Calculations on HfNb$_{3}$N$_{4}$ in Imm2 with DFT-PBE yield an electronic density of states near the Fermi level (within about 0.2 eV) of 0.349 states/eV per atom.
With DFT-PBE, we obtain for an antimony atom occupying a tellurium lattice site in a sheet of ordered GaTe$_{0.5}$Se$_{0.5}$ (with 25% antimony and +0.5% equibiaxial strain in the sheet plane) an out-of-plane distance between the outermost atoms of 5.196 angstrom, an average nearest-neighbor distance at the 3-coordinate dopant site of 2.710 angstrom and a per-atom area change ΔA/A$_{0}$ of 0.000 %.
Calculations on the (100) surface of ordered Sn$_{0.5}$Ge$_{0.5}$O$_{2}$ in Cmmm (d$_{slab}$ = 6.5 Å) with DFT-PBEsol yield a mean NN distance of 1.894 angstrom, a z$_{max}$ − z$_{min}$ of the slab's atomic positions of 6.320 angstrom and a shortest interatomic contact of 1.778 angstrom.
With DFT (LDA), we obtain for Bi substituting for Nb in Zr2TaNbN4 in Pmm2 (1 in 4) (remark: doubtful: it includes the strain energy of another functional's geometry) a substitutional energy of 6.89 eV.
With PBE+D3(BJ), we obtain for a sheet of AlIn3Sb2Bi2 in Fmm2 (1 layer) a mean NN distance of 2.887 angstrom, an out-of-plane distance between the outermost atoms of 3.825 angstrom, a lattice parameter along the a axis of 8.715 angstrom and a b-axis length of 9.281 angstrom.
With DFT-PBE, we obtain for a phosphorus atom occupying a sulfur lattice site in a sheet of MoSSe (12.5% P doping) (remark: doubtful) an ionisation energy of 5.55 eV.
Calculations on an antimony atom occupying a selenium lattice site in ordered GaSe$_{0.5}$S$_{0.5}$ in P$\bar{6}$m2 (1 in every 8 substituted) with PBE+D3(BJ) yield a calculated E$_{gap}$ (HOMO-LUMO) of 0.000 eV.
Calculations on a neutral vacancy on the titanium sublattice (site 1 of 3) in TaTi$_{3}$Si$_{4}$ in Pmmm (relative to the pure elements, supercell of 32 atoms) with DFT-r2SCAN (remark: doubtful: it includes the strain energy of another functional's geometry) yield a formation energy E$_{f}$ of 1.88 eV.
Calculations on the (001) surface of BaSiN$_{2}$ in Cmce (d$_{slab}$ = 7.7 Å) with DFT-PBE yield an ionisation energy of 2.98 eV.
With DFT-PBEsol, we obtain for AuCuSn$_{2}$ in P$\bar{3}$m1 (remark: without LO-TO splitting) a highest optical phonon frequency at Γ of 211 cm-1.
Calculations on Sr2Ba2IrRhO8 in Amm2 with DFT-PBEsol yield a mass per unit volume of 7.211 g/cm3, a mean NN distance of 2.157 angstrom, a lattice parameter along the a axis of 5.571 angstrom, a b-axis length of 5.571 angstrom, a unit-cell parameter c of 12.96 angstrom and an average distance from Rh to its 6 nearest neighbors of 2.010 angstrom.
With DFT-PBEsol, we obtain for a gold atom occupying a lithium lattice site in Li$_{2}$Sn$_{5}$ in P4/mbm (1 in every 8 substituted) (remark: doubtful) an electronic density of states near the Fermi level (within about 0.4 eV) of 0.360 states/eV per atom.
With DFT-r2SCAN, we obtain for a neutral Tl-on-As antisite in Tl3AsSe2S in Cm (28-atom cell) a mean outward NN displacement Δr around the defect of 0.300 angstrom and a maximum change in position of a host atom of 0.447 angstrom.
With DFT-r2SCAN, we obtain for a gallium atom occupying a magnesium lattice site in magnesium monoxide (MgO) in P4$_{2}$/mnm (1 in every 16 substituted) (remark: doubtful: it includes the strain energy of another functional's geometry) a substitutional energy of 3.53 eV.
With r²SCAN+rVV10, we obtain for mercury(II) sulfate (HgSO$_{4}$) in Pmn2$_{1}$ a heat of formation of -1.21 eV per atom. As measured, it has a formation enthalpy of -704.17 kJ/mol (298 K).
Calculations on ReMoWO$_{9}$ in P3m1 with DFT (LDA) yield an average volume per atom of 13.4 Å³ per atom.
Calculations on a neutral vacancy on the aluminum sublattice (site 3 of 8) in ordered AlSe$_{0.625}$S$_{0.375}$ in P3m1 (48-atom supercell) with PBE+D3(BJ) (remark: doubtful: the moment doesn't fit the electron count, so bands are partly filled on this k-mesh) yield a total spin magnetic moment of the cell of 0.625 μ_B and a maximum site-projected spin moment of 0.029 μ_B.
With DFT-PBE, we obtain for the (110) surface of chalcopyrite CGSe (d$_{slab}$ = 6.0 Å) an electron affinity χ of 4.55 eV. When CuGaSe2 (I-42d) is measured, the electron affinity is 4 eV.
With DFT-PBEsol, we obtain for the (11-20) surface of BiInAsSb in R3m (8.2 Å film) a specific surface energy of 0.40 J/m2.
With DFT-PBE, we obtain for BiNaF2Br2 in No. 99 (+2% biaxial strain in the (001) plane) a lattice parameter along the a axis of 4.184 angstrom and a unit-cell parameter c of 7.016 angstrom.
With DFT-PBE, we obtain for the (0001) surface of hexagonal gadolinium sesquioxide (d$_{slab}$ = 17.5 Å) (remark: doubtful: it includes the strain energy of another functional's geometry) a specific surface energy of 0.63 J/m2.
With DFT-r2SCAN, we obtain for Al substituting for Si in Ir4SiGe3 in R3 (1 in 4) (remark: doubtful) an electronic density of states near the Fermi level (within about 0.4 eV) of 0.230 states/eV per atom.
Calculations on the (10$\bar{1}$1) surface of SrZn$_{2}$Sb$_{2}$ in P$\bar{3}$m1 (d$_{slab}$ = 6.9 Å) with DFT-PBEsol yield a mean NN distance of 2.729 angstrom, a z$_{max}$ − z$_{min}$ of the slab's atomic positions of 6.829 angstrom and a shortest interatomic contact of 2.561 angstrom.
Calculations on the (10-10) surface of α-Ti in P63/mmc (12.7 Å film) with DFT-PBE yield a work function φ of 3.88 eV. In the lab, Ti (P63/mmc) shows a work function of 4.33 eV.
With HSEsol, we obtain for the (100) surface of stishovite (SiO2) in P42/mnm (6.3 Å film) a calculated minimum direct band gap of 6.472 eV. In experiments on bulk SiO2 (P42/mnm), the optical gap is 8.75 eV (single crystal, 290 K, optical absorption threshold).
Calculations on Li$_{4}$Mg$_{8}$GaAg$_{3}$ in Pm$\bar{3}$m with DFT-PBE yield an average volume per atom of 18.6 Å³ per atom.
With DFT-PBE, we obtain for germanium (Ge) in P$\bar{3}$m1 (-2% biaxial strain in the (0001) plane) a lattice parameter along the a axis of 3.983 angstrom and a unit-cell parameter c of 6.752 angstrom.
With DFT-PBEsol, we obtain for the (110) surface of AlN in F-43m (7.7 Å film) an electron affinity χ of 3.23 eV. As measured, AlN (phase not stated) has an electron affinity of 1.9 eV (clean surface, approximate).
Calculations on the (001) surface of ZnSb2 in Pa-3 (13.1 Å film) with DFT (LDA) yield a mean NN distance of 2.684 angstrom, a z$_{max}$ − z$_{min}$ of the slab's atomic positions of 11.67 angstrom and a shortest interatomic contact of 2.669 angstrom.
Calculations on a sheet of alpha-PbO in P4/nmm (4 layers) with DFT (LDA) yield an electron affinity χ of 3.29 eV.
With DFT (LDA), we obtain for the (11$\bar{2}$0) surface of cobalt disilicide (CoSi$_{2}$) in P$\bar{3}$m1 (d$_{slab}$ = 4.2 Å) (remark: doubtful: it includes the strain energy of another functional's geometry) a specific surface energy of 1.73 J/m2.
Calculations on the (100) surface of hafnium silicon telluride (HfSiTe) in P4/nmm (d$_{slab}$ = 5.5 Å) with WC yield a calculated bandgap of 0.00 eV.